Crystal; Space group; Case; Method; Remark; Result; experiment
HgSbS3; P-1; -; PBE+D3(BJ); -; "unit-cell parameter a 6.471 Å; cell parameter along the b axis 6.522 Å; c-axis length 7.637 Å; calculated density 5.436 g/cm³; average nearest-neighbor distance 2.393 Å; average interlayer distance d 6.922 Å"; -
LaC2; -; (110) film, approximately 14 Å thick, with Y on the outermost La sites; PBE; -; E_vac − EF 2.9 eV; -
Ti6CN5; P2/m; -; PBE; doubtful: it includes the strain energy of another functional's geometry; formation energy per atom -1.6 eV per atom; -
hcp Cu; P63/mmc; (11-20) surface, 7.7 Å film; LDA; doubtful: it includes the strain energy of another functional's geometry; surface energy 2.1 J/m^2; Cu (Fm-3m): mean surface energy = 1.725 J/m² (crystal-vapor)
(111)-oriented Mo surface; -; t_film = 4.5 Å; PBE; doubtful; density of electronic states g(E) within roughly 0.2 eV on either side of the Fermi level 0.656 states/eV per atom; -
MoCo2; Fd-3m; -; PBE; -; calculated bandgap 0.0 eV; -
Sc4Ir7Si6; Im-3m; Sc_Si[0], periodic cell with 34 atoms; r2SCAN; -; density of electronic states g(E) within roughly 0.4 eV on either side of the Fermi level 0.406 states/eV per atom; -
InGaAlSb3; P3m1; -; PBEsol; -; "unit-cell parameter a 4.434 Å; c-axis length 10.86 Å"; -
(100)-oriented CoNiAl2 surface; P21; t_film = 9.1 Å; optB88-vdW; doubtful: it includes the strain energy of another functional's geometry; surface energy 2.0 J/m^2; -
GaAlNAs; R3m; neutral Al vacancy, 28-atom cell, from the pure elements; MACE-MPA-0 (machine-learned potential); -; E_form 2.5 eV; -
ordered PdTeSe0.5S0.5; P3m1; N_Se (site 2 of 2), on 1 of 6 sublattice sites; LDA; doubtful: it includes the strain energy of another functional's geometry; substitution energy 3.0 eV; -
(001)-oriented δ-HfN surface; -; t_film = 6.7 Å; PBEsol; -; "average nearest-neighbor distance 2.186 Å; height difference between the highest and lowest nuclei in the film 4.678 Å; minimum distance between any two atoms 2.119 Å"; -
Ti4InC2Sb; P-6m2; Ti_Sb[0], periodic cell with 32 atoms; RPBE; -; density of electronic states g(E) within roughly 0.4 eV on either side of the Fermi level 0.589 states/eV per atom; -
(11-20)-oriented MgAl2N2 surface; R-3m; t_film = 6.1 Å; PBE; -; "average nearest-neighbor distance 1.909 Å; height difference between the highest and lowest nuclei in the film 4.450 Å; minimum distance between any two atoms 1.818 Å"; -
CrO3; Ama2; neutral O vacancy (site 2 of 3), 32-atom cell, O-rich; rVV10; -; E_form 1.4 eV; -
(10-10)-oriented CsICl2 surface; R-3m; t_film = 7.2 Å; PBEsol; -; valence band maximum below the vacuum level 5.9 eV; -
SnSi2Ge3; P3m1; Sn_Si[0] (site 2 of 2), periodic cell with 24 atoms; PBEsol; -; "average outward relaxation of the first-neighbor shell around the defect 0.152 Å; largest displacement magnitude among host-lattice atoms 0.174 Å"; -
MoTe2; -; Sb_Te in a sheet, x_Sb = 4.17%; PBEsol; -; "z_max − z_min of the atomic positions 3.784 Å; average of the 3 shortest interatomic distances from the doping site 2.764 Å; areal strain based on area per atom -0.674 %"; -
Cu3Sn; P63/mmc; -; PET-OMat-S (machine-learned potential); -; cell volume per atom 14 Å³ per atom; Cu3Sn (Cmcm): volume = 14.29 Å³/atom (293 K, diffraction)
ordered Ga0.5Al0.5As0.5P0.5; Pmc21; -; r2SCAN+D3(BJ); doubtful: it includes the strain energy of another functional's geometry; ΔH_mix relative to GaAlAs2 (Pmc21) and GaAlP2 (Pmc21) 3.035 meV atom⁻¹; -
Al4As3P; P-43m; -; PBE; -; electron effective mass m* 0.31 m_0; -
Hf5VC2N4; Cm; Zr_Hf (site 3 of 5), on 1 of 15 sublattice sites; r2SCAN; -; "density of electronic states g(E) within roughly 0.4 eV on either side of the Fermi level 0.230 states/eV per atom; spin polarisation of the electronic states near the Fermi level 10.53 %; total magnetic moment per cell 5.149 Bohr magnetons; highest spin moment of any atom 1.521 Bohr magnetons"; -
CdHgSSe; R3m; -; PET-OMat-S+D3(BJ) (machine-learned potential); -; cell volume per atom 27 Å³ per atom; -
ordered Zr0.5Ti0.5NCl; P2/m; sheet, 2-layer stack; LDA; -; valence band maximum below the vacuum level 7.0 eV; -